F6GaIn2Na (No. 225); r2SCAN meta-GGA; average high-frequency dielectric constant 3.292; orientationally averaged refractive index in the long-wavelength limit 1.814; signed birefringence (n_ε − n_ω) 0.000
CFO3RbSr (No. 187), +2% equibiaxial strain in (10-10); DFT-LDA; strain energy E_s 3.960 meV atom⁻¹; mean in-plane stress (negative in compression) 2.093 GPa
ordered Ba0.5Ca0.5 (No. 123); GGA-PBEsol; calculated energy band gap 0.00 eV
BaBi2LaPt2 (No. 164); SevenNet-0 (machine-learned potential); cell volume per atom 29.6 Å^3/atom
La2Zn (No. 63); PET-MAD-S 1.6 (machine-learned potential) (remark: doubtful: it relaxed to a cell whose proportions differ from the given one's by over 8%; without LO-TO splitting); highest-frequency Γ mode without LO–TO splitting 126 cm^-1
Al2As3In2P (No. 160), +3.38% [1-100]/[11-20] shear strain; GFN1-xTB (tight binding); lowest zone-centre optic mode frequency (negative when imaginary) 16.90 cm^-1
1T-tantalum diselenide (No. 164), +1.6% [11-20] uniaxial strain; rev-vdW-DF2 (remark: without LO-TO splitting); highest-frequency Γ mode without LO–TO splitting 259 cm^-1
cobalt digermanide (CoGe2) (No. 64); r2SCAN+SOC; calculated energy band gap 0.00 eV [expt.: CoGe2 (phase not stated): band gap = 0 eV (metallic, no gap)]
paramontroseite vanadium dioxide, +1.2% equibiaxial strain in (010); r2SCAN+rVV10; density of states N(E) averaged over approximately E_F ± 0.4 eV 0.404 states/eV per atom; near-E_F spin polarization 99.92 %; largest on-site spin moment 0.916 Bohr magnetons; strain energy E_s 1.697 meV atom⁻¹; mean in-plane stress (negative in compression) 2.059 GPa
KLi2P (R-3m); PET-OMAD-S+D3(BJ) (machine-learned potential); formation enthalpy -0.59 eV per atom
AgAlSe2 (P3m1); GGA-PBEsol (remark: doubtful); average high-frequency dielectric constant 10.11; orientationally averaged refractive index in the long-wavelength limit 3.179 [expt.: AgAlSe2 (chalcopyrite, I-42d): refractive index = 2.47]
C2Fe2Sr (No. 139); HISS; density of states N(E) averaged over approximately E_F ± 0.2 eV 0.136 states/eV per atom
PbV5 (No. 65); r2SCAN+rVV10; cell volume per atom 14.7 Å^3/atom
Br4LiSc (No. 10); r2SCAN+D3(BJ); lowest zone-centre optic mode frequency (negative when imaginary) 69.37 cm^-1
gallium niobate (GaNbO4) (No. 82); r2SCAN meta-GGA (remark: without LO-TO splitting); highest-frequency Γ mode without LO–TO splitting 1031 cm^-1
OPYZn (No. 166); HISS (remark: without LO-TO splitting); highest-frequency Γ mode without LO–TO splitting 489 cm^-1
Heusler MnCo2Si (Fm-3m), -1% biaxial strain in the (001) plane; r2SCAN meta-GGA; density of states N(E) averaged over approximately E_F ± 0.2 eV 0.276 states/eV per atom; average Fermi velocity 5.687 10⁵ m/s; near-E_F spin polarization 99.33 %; largest on-site spin moment 3.136 Bohr magnetons; strain energy E_s 2.256 meV atom⁻¹; mean in-plane stress (negative in compression) -3.439 GPa [expt.: unstrained MnCo2Si (L21, Fm-3m): ordered moment = 3.6 μB (for Mn)]
BrF3PdRb2 (No. 38); OFR2 (remark: doubtful); electron effective mass 1.44 m_e
Rb3RhH6 (Fm-3m); GGA-PBEsol; incompressibility 25 GPa
CrFeHf2Mn2 (No. 12); MACE-MPA-0 (machine-learned potential) (remark: without LO-TO splitting); highest-frequency Γ mode without LO–TO splitting 334 cm^-1
Mo6PtCu (Pm-3); GGA-PBEsol; mass density 11.70 g/cm^3; ⟨d_NN⟩ 2.497 Å; lattice parameter along the a axis 4.911 Å; Cu-site bond length averaged over the 12 nearest neighbours 2.736 Å
ordered HfTe0.5Se0.5 (No. 74); BEEF-vdW; density of states N(E) averaged over approximately E_F ± 0.4 eV 0.668 states/eV per atom; energy relative to the composition-weighted average of HfTe and HfSe in their P4/nmm forms 4.996 meV atom⁻¹
Mg4SSe2Te (No. 115); HSE06 hybrid DFT; calculated energy band gap 2.83 eV
LaAg2GeSi (I4mm), -1.2% biaxial strain in the (001) plane; r2SCAN meta-GGA (remark: without LO-TO splitting); highest-frequency Γ mode without LO–TO splitting 349 cm^-1
AuCuY2 (No. 225); PBEsol+U; lowest zone-centre optic mode frequency (negative when imaginary) 60.90 cm^-1
1T-tin diselenide; r2SCAN+rVV10; cell volume per atom 26.3 Å^3/atom [expt.: volume = 25.74 Å³/atom (diffraction)]
Ge2NbTaZr2 (No. 71), +3% equibiaxial strain in (001); PET-OMat-S (machine-learned potential) (remark: without LO-TO splitting); highest-frequency Γ mode without LO–TO splitting 235 cm^-1
Al7As4P3 (No. 160); GGA-PBEsol; static dielectric constant ε_0 11.1
MoN3NbZr (No. 164); r2SCAN meta-GGA; density of states N(E) averaged over approximately E_F ± 0.4 eV 0.397 states/eV per atom
barium sulfide (BaS) (No. 194); GGA-PBEsol (remark: without LO-TO splitting); highest-frequency Γ mode without LO–TO splitting 250 cm^-1 [expt.: BaS (Fm-3m): highest zone-centre phonon = 150 cm⁻¹ (infrared reflection TO mode)]
GeIn2Te (No. 122); PET-MAD-S 1.6 (machine-learned potential); lowest zone-centre optic mode frequency (negative when imaginary) 39.29 cm^-1
O6SbScSr2 (No. 87), +0.8% equibiaxial strain in (110); GGA-PBEsol; calculated smallest direct gap 3.650 eV